HgMg3Te4 in #38; DFT-LDA; average volume per atom 32.5 Å³ per atom
Mg2Ir3Zn3 in Amm2; DFT (PBEsol); average volume per atom 14.7 Å³ per atom
Mg2Zn3S3Se2 in #160; r2SCAN+rVV10+SOC; average volume per atom 21.8 Å³ per atom
InSiTe2S in #5; BEEF-vdW; average volume per atom 30.9 Å³ per atom
Li3SbS4 in #121; HSE06 hybrid DFT; average volume per atom 21.8 Å³ per atom
elpasolite Cs2LiLuCl6; optB88-vdW; average volume per atom 27.8 Å³ per atom
Al4GaNAs4 in I-4; r2SCAN meta-GGA; average volume per atom 19.6 Å³ per atom
MoTiCN in #160, at 7.5 GPa; PET-OMat-S (machine-learned potential); average volume per atom 9.8 Å³ per atom
Mg2ZnSeTe2 in #119; DFT (PBEsol); average volume per atom 29.1 Å³ per atom
ZnCd3Hg2Se4Te2 in #8; r2SCAN+rVV10; average volume per atom 29.4 Å³ per atom
MgCdZn2Se4 in #121; CAM-B3LYP; average volume per atom 25.3 Å³ per atom
OsO4 in #121, at 8 GPa; HSE06+D3; average volume per atom 12.7 Å³ per atom [experimental value: OsO4 (C2) at ambient pressure: volume 16.43 Å³/atom (diffraction)]
Rb2Cd2H4ClF in #139; DFT (PBEsol); average volume per atom 17.5 Å³ per atom
CsCl-type SrCd; PET-OMAD-S (machine-learned potential); average volume per atom 31.2 Å³ per atom [experimental value: volume 32.07 Å³/atom (diffraction)]
Ga2AsSb in #156, at 8 GPa; PET-OMAD-S (machine-learned potential); average volume per atom 22.8 Å³ per atom
stannite Cu2ZnSiTe4 in I-42m, at 1.5 GPa; r2SCAN meta-GGA; average volume per atom 25.9 Å³ per atom
La2InGa3Al4 in #38; DFT (PBEsol); average volume per atom 20.8 Å³ per atom
GaAl5N6 in P3m1; r2SCAN meta-GGA; average volume per atom 10.6 Å³ per atom
MnTe in #36, (100) biaxial strain, ε = +1.2%; SevenNet-0+D3(BJ) (machine-learned potential); average volume per atom 31.2 Å³ per atom [experimental value: unstrained MnTe (P63/mmc): volume 25.70 Å³/atom (300 K, diffraction)]
Pt5Au in #123; HSE06 hybrid DFT; average volume per atom 15.5 Å³ per atom
BaPt5 in #191; optPBE-vdW; average volume per atom 20.0 Å³ per atom
ZnInAlSeTe3 in #1; r2SCAN meta-GGA; average volume per atom 30.9 Å³ per atom
Fe3GaGe2 in #65; HISS (remark: doubtful); average volume per atom 15.7 Å³ per atom
GaAl3As4 in P-4m2; DFT (PBEsol); average volume per atom 22.8 Å³ per atom